First-principles data

[revTPSS] Hf2ZrRuN4 [#47], +0.8% biaxial strain in the (001) plane: N(E) within ~0.2 eV of E_F = 0.337 states/eV per atom
[optB86b-vdW] Os4Hg3Si3 [#12]: N(E) within ~0.2 eV of E_F = 0.607 states/eV per atom
[optB86b-vdW] La3Si2 [#127], at 4 GPa: N(E) within ~0.2 eV of E_F = 1.079 states/eV per atom
[SCAN] AlBAsSb [#160]: N(E) within ~0.2 eV of E_F = 0.304 states/eV per atom, mean Fermi velocity ⟨v_F⟩ = 9.671 10⁵ m/s
[PBEsol] Pb2FeNbO6 [#123], +4.5% shear strain between [001] and [100]: N(E) within ~0.2 eV of E_F = 0.319 states/eV per atom, spin polarization near the Fermi level = -48.73 %, highest spin moment of any atom = 2.923 μB, E_strain = 6.228 meV/atom, shearing stress (τ) = 3.581 GPa [expt.: unstrained PbFe0.5Nb0.5O3 (alloy, rhombohedral perovskite, R3): ordered moment = 0.8 μB (polycrystal, for Fe, 77 K, neutron diffraction)]
[PBEsol] TiVGe4 [F222]: N(E) within ~0.2 eV of E_F = 0.418 states/eV per atom
[PBEsol] ScTiCu2 [P4/mmm]: N(E) within ~0.2 eV of E_F = 1.104 states/eV per atom, mean Fermi velocity ⟨v_F⟩ = 2.385 10⁵ m/s, spin polarization near the Fermi level = 23.32 %, highest spin moment of any atom = 0.369 μB
[LDA] L1₁-ordered PtCu, +2% biaxial strain in the (0001) plane: N(E) within ~0.2 eV of E_F = 0.434 states/eV per atom, mean Fermi velocity ⟨v_F⟩ = 7.116 10⁵ m/s, average in-plane stress (tensile positive) = 8.274 GPa
[r²SCAN+rVV10] Ti2PtS4Se2 [#164]: N(E) within ~0.2 eV of E_F = 0.105 states/eV per atom
[PBEsol] hcp Cd [#194]: N(E) within ~0.2 eV of E_F = 0.223 states/eV per atom, mean Fermi velocity ⟨v_F⟩ = 13.40 10⁵ m/s
[PBE] AuCrTe2 [#164]: N(E) within ~0.2 eV of E_F = 0.356 states/eV per atom, mean Fermi velocity ⟨v_F⟩ = 5.176 10⁵ m/s, spin polarization near the Fermi level = 28.51 %, highest spin moment of any atom = 3.218 μB
[WC] AuSn [#62]: N(E) within ~0.2 eV of E_F = 0.420 states/eV per atom
[PBE] NbMoN2 [#164]: N(E) within ~0.2 eV of E_F = 0.412 states/eV per atom, mean Fermi velocity ⟨v_F⟩ = 5.867 10⁵ m/s, VRH shear modulus G = 207.0 GPa, Hill-averaged Young's modulus = 512.8 GPa, elastic stiffness constant C11 = 519.7 GPa, elastic stiffness constant C12 = 213.7 GPa
[PBE] HfNb2CN2 [P-3m1], on the lattice of TiNb2CN2: N(E) within ~0.2 eV of E_F = 0.340 states/eV per atom, isotropically averaged Drude plasma energy = 7.431 eV, intraband plasma frequency ω_p (E ∥ ab) = 7.606 eV, Drude ħω_p (c-axis component) = 7.069 eV, direction-averaged ρλ = 7.470 10⁻¹⁶ Ω m², ab-plane ρ × λ = 7.127 10⁻¹⁶ Ω m²
[r²SCAN+rVV10] MoAsI [#160], +2% uniaxial strain along [1-100]: N(E) within ~0.2 eV of E_F = 0.221 states/eV per atom, mean Fermi velocity ⟨v_F⟩ = 3.466 10⁵ m/s
[r2SCAN] Pd4Al3Sn [R3]: N(E) within ~0.2 eV of E_F = 0.193 states/eV per atom
[PBEsol] NbW3Se6Te2, atomically thin sheet: N(E) within ~0.2 eV of E_F = 0.517 states/eV per atom
[r2SCAN] AgCuAl2 [Cm], +1.6% uniaxial strain along [001]: N(E) within ~0.2 eV of E_F = 0.310 states/eV per atom, mean Fermi velocity ⟨v_F⟩ = 10.08 10⁵ m/s
[r²SCAN+rVV10] AuO2 [Cmcm]: N(E) within ~0.2 eV of E_F = 0.691 states/eV per atom
[WC+SOC] SnGe [P3m1]: N(E) within ~0.2 eV of E_F = 0.498 states/eV per atom, mean Fermi velocity ⟨v_F⟩ = 9.528 10⁵ m/s
[PBE] Co2PtCu4 [#160]: N(E) within ~0.2 eV of E_F = 0.764 states/eV per atom, spin polarization near the Fermi level = -57.08 %, highest spin moment of any atom = 1.711 μB
[PBE] Ni [Fm-3m]: N(E) within ~0.2 eV of E_F = 1.658 states/eV per atom, mean Fermi velocity ⟨v_F⟩ = 2.870 10⁵ m/s, spin polarization near the Fermi level = -79.17 %, highest spin moment of any atom = 0.721 μB [expt.: ordered moment = 0.6 μB (for Ni, reduced to saturation at 0 K)]
[PBEsol] AgIn2Sn2 [I4/mmm], +1% uniaxial strain along [110]: N(E) within ~0.2 eV of E_F = 0.418 states/eV per atom, uniaxial stress σ (positive in tension) = 0.434 GPa
[PW91] WCu [P4/nmm], -0.8% biaxial strain in the (100) plane: N(E) within ~0.2 eV of E_F = 0.525 states/eV per atom, mean Fermi velocity ⟨v_F⟩ = 4.060 10⁵ m/s
[LDA] cubic SrWO3: N(E) within ~0.2 eV of E_F = 0.330 states/eV per atom
[PBEsol] Ni3AuCu2Sn2 [#6]: N(E) within ~0.2 eV of E_F = 0.523 states/eV per atom
[r2SCAN] NbVN2 [#25]: N(E) within ~0.2 eV of E_F = 0.107 states/eV per atom, VRH shear modulus G = 238.8 GPa, Hill-averaged Young's modulus = 577.9 GPa
[r²SCAN+rVV10] BaSrMo2O6 [#225]: N(E) within ~0.2 eV of E_F = 0.346 states/eV per atom
[PBEsol] Pt3Zn3Sb2 [#25], at 4 GPa: N(E) within ~0.2 eV of E_F = 0.389 states/eV per atom
[revPBE] Sr2NbSnO6 [#123]: N(E) within ~0.2 eV of E_F = 0.331 states/eV per atom
[r2SCAN] AuAgAl [R3m], on the lattice of AuAgIn: N(E) within ~0.2 eV of E_F = 0.314 states/eV per atom
[PBE] β-MoGe2 [I4/mmm], -1% biaxial strain in the (001) plane: N(E) within ~0.2 eV of E_F = 0.282 states/eV per atom, mean Fermi velocity ⟨v_F⟩ = 4.089 10⁵ m/s, E_strain = 3.644 meV/atom, average in-plane stress (tensile positive) = -3.720 GPa